Q: What does SOGGA give for LiTlCl2 in Cmcm (+1.5% biaxial strain in the (010) plane)?
A: The calculated direct band gap is 3.674 eV.

Q: What does PET-OMat-S (machine-learned potential) give for Ag1 In1 Se4 Sn1 in I-4?
A: The average volume per atom is 29.7 Å³ per atom.

Q: What does r2SCAN give for Ge1 Pb3 S1 Se3 in Cm?
A: The E<sub>form</sub> is -0.53 eV/atom.

Q: What does PET-OMAD-S (machine-learned potential) give for CaRhGe3 in I4mm?
A: The C44 is 25.80 GPa, the Voigt-Reuss-Hill Poisson ratio ν<sub>VRH</sub> is 0.394, the longitudinal wave velocity of the polycrystalline aggregate is 4.279 km s⁻¹, the speed of sound (shear waves, polycrystal) is 1.793 km s⁻¹ and the Debye temperature from elastic constants is 226.6 K.

Task: estimate the PBEsol result for Mg2 S6 Sc1 W1 in R3.
Answer: Debye temperature from elastic constants 387.0 K

Task: estimate the HSE06 result for Ag1 Cd1 Hf1 Zr1 in P4mm.
Answer: calculated bandgap 0.00 eV

Task: estimate the MACE-MPA-0+D3(BJ) (machine-learned potential) result for trigonal Se in P3121.
Answer: minimum optical phonon frequency ω<sub>min</sub> at the Γ point (imaginary modes negative) 84.13 1/cm

Q: What does LDA give for Au1 Ba2 Cu2 in R-3m (remark: doubtful)?
A: The electronic density of states near the Fermi level (within about 0.2 eV) is 0.722 states/eV per atom.

Q: What does r2SCAN give for B5 N4 P1 in I-4?
A: The lattice parameter a is 6.049 angstrom, the lattice parameter c is 3.823 angstrom, the theoretical density is 3.349 g/cm3 and the mean nearest-neighbor separation is 1.619 angstrom.

Task: estimate the HSE06 result for S1 Se1 Zn2 in P-4m2.
Answer: E<sub>form</sub> -0.92 eV/atom

Q: What does HSE06 give for Sn2 Zr1 in I4/mcm (with the lattice vectors of NbSn<sub>2</sub>)?
A: The minimum optical phonon frequency ω<sub>min</sub> at the Γ point (imaginary modes negative) is 64.81 1/cm.

Task: estimate the r2SCAN result for Ga2 La1 Mn2 in I4/mmm (remark: not the ground state).
Answer: E<sub>form</sub> -0.44 eV/atom

Q: What does optB88-vdW give for Cd2 Na2 S1 Se2 in C2/m?
A: The hole effective mass m<sub>h</sub>* harmonically averaged over directions is 0.476 mₑ.

Q: What does PBEsol give for MoAs2 in C2/m (+0.8% biaxial strain in the (001) plane)?
A: The minimum optical phonon frequency ω<sub>min</sub> at the Γ point (imaginary modes negative) is 137.8 1/cm.

Task: estimate the PBEsol result for NbMnRuIr in F-43m (-0.5% biaxial strain in the (111) plane).
Answer: minimum optical phonon frequency ω<sub>min</sub> at the Γ point (imaginary modes negative) 175.8 1/cm

Task: estimate the PBEsol result for As2 Ge1 Hg2 P2 Sn1 in C2.
Answer: E<sub>form</sub> 0.02 eV/atom

Task: estimate the PBEsol result for Lu1 Ni2 Si2 in I4/mmm (uniaxially strained by -1% along [100]).
Answer: electronic density of states near the Fermi level (within about 0.2 eV) 0.622 states/eV per atom, E<sub>strained</sub> − E<sub>unstrained</sub> 0.839 meV per atom and applied uniaxial stress (σ > 0 for tension) -1.845 GPa

Task: estimate the SevenNet-l3i5 (machine-learned potential) result for Cu1 Hf3 Rh2 in P4/mmm (remark: doubtful: it relaxed to a cell whose proportions differ from the given one's by over 8%).
Answer: E<sub>form</sub> -0.65 eV/atom

Q: What does PBEsol give for RuB in P-6m2 (+1% biaxial strain in the (10-10) plane)?
A: The electronic density of states near the Fermi level (within about 0.2 eV) is 0.270 states/eV per atom, the ⟨v<sub>F</sub>⟩ is 6.683 10⁵ m/s, the E<sub>strained</sub> − E<sub>unstrained</sub> is 4.366 meV per atom and the average in-plane stress (tensile positive) is 6.903 GPa.

Q: What does rev-vdW-DF2 give for Ru6 Sn3 Ta1 Zr2 in Cmmm?
A: The electronic density of states near the Fermi level (within about 0.4 eV) is 0.523 states/eV per atom.

Q: What does HSEsol give for Ba1 C1 Cs1 F1 O3 in P-6m2 (with the lattice vectors of CsSrCO<sub>3</sub>F)?
A: The calculated bandgap is 6.20 eV.

Q: What does r2SCAN give for Ir1 Si1 Ta1 in F-43m (-2.25% (001) biaxial strain)?
A: The average volume per atom is 17.0 Å³ per atom.
When unstrained Ir1 Si1 Ta1 (Pnma) is measured, the volume is 14.64 Å³/atom (diffraction).

Task: estimate the vdW-DF-cx result for Rb2K2Sr3CaBi4 in Fmm2.
Answer: calculated bandgap 0.73 eV

Q: What does PET-MAD-S 1.6 (machine-learned potential) give for Pb4 S1 Se2 Te1 in Cm (uniaxial strain ∥ [001]: +2%, transverse dimensions constant)?
A: The E<sub>strained</sub> − E<sub>unstrained</sub> is 2.666 meV per atom and the applied uniaxial stress (σ > 0 for tension) is 1.185 GPa.

Q: What does PBEsol give for C1 Mo3 N3 Ti1 in P3m1 (remark: doubtful: the average over energy may be far from the value at the Fermi level itself, and can even change the other way)?
A: The electronic density of states near the Fermi level (within about 0.2 eV) is 0.415 states/eV per atom.

Task: estimate the PBEsol result for Cu3 Mg2 Ni1 in R-3m.
Answer: room-temperature resistivity 6.6 μΩ·cm

Task: estimate the HSE06 result for Nb2 Pd1 in Fmmm.
Answer: electronic density of states near the Fermi level (within about 0.2 eV) 0.547 states/eV per atom and ⟨v<sub>F</sub>⟩ 6.253 10⁵ m/s

Task: estimate the HLE17 result for Hg1 Mg1 O2 in C2/c.
Answer: average electron effective mass 0.48 mₑ

Q: What does r2SCAN give for WZrTa2Ge2 in I4mm?
A: The average volume per atom is 17.5 Å³ per atom.

Q: What does HSE12 give for rock-salt CdSe?
A: The average volume per atom is 22.9 Å³ per atom.
Experimentally, CdSe (P63mc) has a volume of 28.05 Å³/atom (diffraction).

Task: estimate the AM05 result for Zr3NiAuCuAl3 in P-6.
Answer: electronic density of states near the Fermi level (within about 0.2 eV) 0.488 states/eV per atom

Q: What does LDA give for Ag1 Cu1 Rb2 Se4 Zn2 in C2/m?
A: The maximum zone-centre vibrational frequency of the computational cell is 322.5 1/cm.